Computed values

Q: What does DFT (r2SCAN) give for Mg3AlN3 in P63/mmc?
A: The cell volume per atom is 14 Å^3/atom.

Task: estimate the r²SCAN+D3(BJ) result for monoclinic TaNbPtS6 in Cm.
Answer: average of the 6 shortest interatomic distances from the Pt site 2.386 angstrom

Q: What does DFT (PBEsol) give for tetragonal Ti8Pb in I4/mmm?
A: The cell volume per atom is 17 Å^3/atom.

Q: What does DFT (r2SCAN) give for γ-MoNi3 (+2.4% biaxial (001) strain at constant perpendicular cell length)?
A: The mean nearest-neighbour (NN) spacing is 2.528 angstrom, the minimum first-shell distance around Mo is 2.533 angstrom and the longest Mo–neighbour distance in the first coordination sphere is 2.620 angstrom.

Task: estimate the DFT (PBEsol) result for orthorhombic Au7AgCoSn3 in Imm2.
Answer: cell volume per atom 18 Å^3/atom

Task: estimate the PET-OMat-S (machine-learned potential) result for HgMnSeTe in P-4m2 (remark: not the ground state).
Answer: lowest ω_opt(Γ) (< 0 if imaginary) 22.20 cm⁻¹

Task: estimate the DFT (r2SCAN) result for monoclinic Ca2ScAgTe4 in P2/m.
Answer: length of lattice vector a 7.521 angstrom, unit cell dimension b 4.368 angstrom, unit-cell parameter c 7.646 angstrom, crystal density 5.219 g/cm3, mean nearest-neighbour (NN) spacing 3.027 angstrom and angle between the a and c axes of the conventional cell 109.7 °

Task: estimate the rVV10 result for monoclinic C2N2Se4 in P2_1/c.
Answer: electron effective mass 1.44 m₀

Task: estimate the M06-2X result for orthorhombic ZrSeTe in I2_12_12_1 (under uniaxial strain of +1% in the [010] direction, other dimensions fixed).
Answer: calculated minimum direct band gap 4.206 eV and median optical transition energy E_med 6.889 eV

Q: What does DFT (PBEsol) give for tetragonal Y6CuAuAl4 in I4/mmm?
A: The cell volume per atom is 22 Å^3/atom.

Q: What does DFT (r2SCAN) give for SrGeS3 in Pm-3m?
A: The ΔE_f is -0.9 eV/atom.

Task: estimate the PBE0 result for monoclinic Si3C4 in C2/m.
Answer: calculated minimum direct band gap 3.134 eV

In the lab, TaNO (P21/c) at ambient pressure shows a volume of 10.66 Å³/atom (diffraction).
Task: estimate the DFT (PBEsol) result for β-TaNO in P21/c (at 10 GPa).
Answer: cell volume per atom 10 Å^3/atom

Q: What does PET-OMAD-S (machine-learned potential) give for rhombohedral Cd4ZnSTe4 in R3m?
A: The cell volume per atom is 31 Å^3/atom.

Task: estimate the DFT (PBEsol) result for tetragonal Mn2Cu3 in I4/mmm (with the lattice vectors of Mn2Au3).
Answer: net magnetization 1.6 Bohr magnetons per atom

Task: estimate the r²SCAN+SOC result for orthorhombic NbV3Mo2Si2 in Pmm2 (under uniaxial strain of +1.5% in the [010] direction, other dimensions fixed).
Answer: calculated VBM–CBM gap 0.0 eV

In the lab, LuPd3B (Pm-3m) shows a = 4.09 Å (diffraction).
Q: What does DFT (PBEsol) give for cubic LuPd3B in Pm-3m?
A: The crystal density is 11.09 g/cm3, the mean nearest-neighbour (NN) spacing is 2.290 angstrom, the length of lattice vector a is 4.229 angstrom and the average of the 12 shortest interatomic distances from the Lu site is 2.990 angstrom.

Task: estimate the DFT (LDA) result for orthorhombic Nb3Mo13 in Amm2 (remark: doubtful).
Answer: average DOS within approximately ±0.4 eV of the Fermi level 0.522 states/eV per atom

Q: What does evGW0@PBEsol give for orthorhombic Hf2TiGeO8 in Cmmm?
A: The calculated VBM–CBM gap is 4.0 eV.

Task: estimate the DFT (PBEsol) result for Fe7Ni2 in P-3m1.
Answer: ΔE_f 0.1 eV/atom

Task: estimate the DFT (PBEsol) result for CoAgCuAl in Pmmm (on the lattice of PtAgCuAl).
Answer: average DOS within approximately ±0.2 eV of the Fermi level 0.617 states/eV per atom, average Fermi velocity 2.751 10⁵ m/s and highest spin moment of any atom 0.000 μ_B

Task: estimate the AM05 result for Pt2Ni3Sn4 in P3m1.
Answer: cell volume per atom 17 Å^3/atom

Task: estimate the DFT (PBEsol) result for V6GeSi in Pm-3 (at 6 GPa).
Answer: R(589 nm) 56.43 % and RI at 193 nm 1.733

Q: What does BEEF-vdW give for cubic CaCo3V4O12 in Im-3?
A: The highest spin moment of any atom is 1.515 μ_B.